Calculated properties

* tetragonal SnCl2F2 (I4/mmm): r²SCAN+rVV10 modulus of rigidity 17 GPa, Young's modulus 43 GPa
* monoclinic Li3V5O8 (P2): r²SCAN+U net magnetization 0.0 μB per atom
* rhombohedral AgBiP2S6 (R3): HSE06 theoretical minimum direct energy gap 2.96 eV; vs measured: AgBiP2S6 (P-1): band gap = 1.7 eV (powder, 295 K, diffuse reflectance)
* rhombohedral Rh2Pt7B (R3m): r²SCAN maximum atomic magnetic moment μ_max 0.21 μ_B, saturation magnetisation μ_0M_s 0.11 T, spin polarization ratio at the Fermi energy (absolute value) 9 %, ferromagnetic stabilization energy relative to the lowest competing magnetic order 0.0 meV per magnetic atom
* rhombohedral Mn2FeTaO6 (R3): r²SCAN maximum atomic magnetic moment μ_max 4.03 μ_B, saturation magnetisation μ_0M_s 0.52 T, ferromagnetic stabilization energy relative to the lowest competing magnetic order -197.2 meV per magnetic atom
* orthorhombic K2PtS (Cmcm): r²SCAN cell volume per atom 25 Å³ per atom
* rhombohedral RbFeO2 (R-3c): r²SCAN+U maximum atomic magnetic moment μ_max 3.66 μ_B, saturation magnetisation μ_0M_s 0.00 T, ferromagnetic stabilization energy relative to the lowest competing magnetic order -343 meV per magnetic atom; vs measured: RbFeO2 (Pbca): ordered moment = 3.925 μB (for Fe, neutron powder diffraction)
* half-Heusler ZrIrSb: PBE heat of formation -0.9 eV per atom